Simulation summary

Q: What does HSE06 give for CaCuPtSi2 [I-4m2]?
A: The lowest optical phonon at the zone centre (negative if imaginary) is 93.38 cm⁻¹.

Q: What does PBEsol give for tetragonal MgPb2ZnSe4 [#111]?
A: The lowest optical phonon at the zone centre (negative if imaginary) is 31.24 cm⁻¹.

Task: estimate the PET-OMat-S (machine-learned potential) result for half-Heusler TiRhSb.
Answer: formation energy -0.81 eV per atom

Task: estimate the r2SCAN+D3(BJ)-ATM result for rhombohedral AgLiSn2Br6 [#146] (cell parameters taken from NaLiSn2Br6).
Answer: lowest optical phonon at the zone centre (negative if imaginary) 35.04 cm⁻¹, mean electronic relative permittivity 4.407, long-wavelength refractive index (mean over directions) 2.099 and birefringence (extraordinary less ordinary index) -0.031

Task: estimate the PET-OMAD-S+D3(BJ) (machine-learned potential) result for Pb2ZnI6 [P-31m].
Answer: shear modulus (Hill average) 7.32 GPa, Young's modulus (Hill average) 19.46 GPa, elastic constant C11 33.81 GPa, elastic constant C12 14.01 GPa, elastic constant C13 12.06 GPa and elastic constant C33 28.15 GPa

Task: estimate the LDA result for orthorhombic Mg3CdSe4 [#65] (cell parameters taken from Mg3ZnSe4).
Answer: calculated smallest direct gap 0.685 eV

As measured, unstrained CdZnSe2 (alloy, F-43m) has a band gap of 2.1 eV (experimental value quoted from Adachi's 2009 compilation).
Q: What does rMGGAC give for tetragonal CdZnSe2 [#115] ((001) biaxial strain, ε = +1%)?
A: The calculated smallest direct gap is 2.082 eV.

Task: estimate the HISS result for tetragonal TiVSi [#129].
Answer: density of states within about 0.2 eV of the Fermi level 0.411 states/eV per atom